DFT results

PET-OMat-S (machine-learned potential) run on ordered Hf0.5Ti2.5C in Pm, No. 6 finished: bulk modulus = 129 GPa
hybrid DFT (HSE06) run on cubic Hf3N4, +1.2% axial strain in the [111] direction finished: lattice constant a = 6.708 Å, density = 13.02 g/cm³, mean distance to the nearest neighbour = 2.193 Å, shortest distance from Hf to its first shell of neighbours = 2.193 Å, longest distance from Hf to its first shell of neighbours = 2.489 Å, mean transverse strain = -0.302 %; vs measured: unstrained Hf3N4 (I-43d): a = 6.702 Å (powder); unstrained Hf3N4 (cubic (c-Hf3N4), I-43d): density 13.06 g/cm³
HISS run on Kr in Fm-3m, No. 225, at 4 GPa finished: theoretical band gap = 9.63 eV; vs measured: Kr (solid, Fm-3m) at ambient pressure: band gap 11.61 eV
r²SCAN+D3(BJ) run on Mo2ReS4Se2 in Cm, at 4 GPa finished: longest distance from Mo to its first shell of neighbours = 2.514 Å, change in volume = -7.107 %
hybrid DFT (HSE06) run on NaCaLuH6 in P-6, No. 174 finished: energy of formation = -0.57 eV/atom
DFT (PBEsol) run on ZnAl2O4 spinel in Fd-3m, No. 227, +1% axial strain in the [110] direction finished: volume = 9.5 Å³/atom; vs measured: unstrained ZnAl2O4 (Fd-3m): volume 9.44 Å³/atom (diffraction)
PET-OMAD-S (machine-learned potential) run on Ga5Al2P4Sb3 in R3m, No. 160 finished: elastic constant C44 = 29.07 GPa, Poisson's ratio (Hill average) = 0.282, Vickers hardness (empirical estimate) = 4.824 GPa, longitudinal speed of sound in a polycrystal = 4.853 km/s, transverse speed of sound in a polycrystal = 2.673 km/s, elastic Debye temperature = 308.9 K
DFT (PBEsol) run on ZnLuAlTe4 in I-4, No. 82 finished: hole mass (harmonic mean over directions) = 1.501 m_e, shear modulus (Hill average) = 7.48 GPa, Young's modulus (Hill average) = 20.44 GPa, elastic constant C11 = 37.46 GPa, elastic constant C12 = 16.51 GPa